Simulation summary

Compound; Symmetry; measured; Method; Result
B2 ScIr; -; a = 3.205 Å (CsCl type); PBE; cell parameter a 3.228 Å
orthorhombic bismuth zinc oxyborate; No. 32; a = 10.823, b = 11.016, c = 4.884 Å (293 K, diffraction, on the paper's own axes); PBE0; "cell parameter a 10.846 Å; cell length b 11.050 Å; c 4.896 Å"
alpha-Zn3P2; P42/nmc; a = 8.1, c = 11.45 Å (tetragonal); revPBE+D3; "cell parameter a 7.934 Å; c 11.181 Å"
zinc-blende gallium phosphide; No. 216; a = 5.47 Å (zincblende, 298 K); vdW-DF3-opt2; cell parameter a 5.476 Å
sanbornite (barium disilicate); -; a = 13.512, b = 7.69, c = 4.634 Å (diffraction, on the paper's own axes); B3LYP; "cell parameter a 13.715 Å; cell length b 7.774 Å; c 4.712 Å"
cubic lanthanum dihydride; -; a = 5.658 Å (diffraction); AM05; cell parameter a 5.606 Å
Th3P4-type hafnium(IV) nitride; -; a = 6.702 Å (powder); vdW-DF2; cell parameter a 6.903 Å
alpha-silver gallium oxide; No. 166; a = 2.991, c = 18.555 Å (3-layer polytype, powder XRD); optB88-vdW; "cell parameter a 3.021 Å; c 18.748 Å"
C15 yttrium dialuminide; -; a = 7.864 Å (X-ray diffraction); PBEsol; cell parameter a 7.813 Å
orthorhombic Sr2SnSe5; No. 18; a = 12.057, b = 16.583, c = 8.639 Å (293 K, diffraction, on the paper's own axes); PBEsol; "cell parameter a 12.031 Å; cell length b 16.385 Å; c 8.528 Å"
tetragonal diiron arsenide; No. 129; a = 3.634, c = 5.985 Å (Cu2Sb type); r²SCAN; "cell parameter a 3.830 Å; c 5.720 Å"
Be2SiO4; R-3; a = 12.45, c = 8.23 Å (phenakite); optB86b-vdW; "cell parameter a 12.532 Å; c 8.290 Å"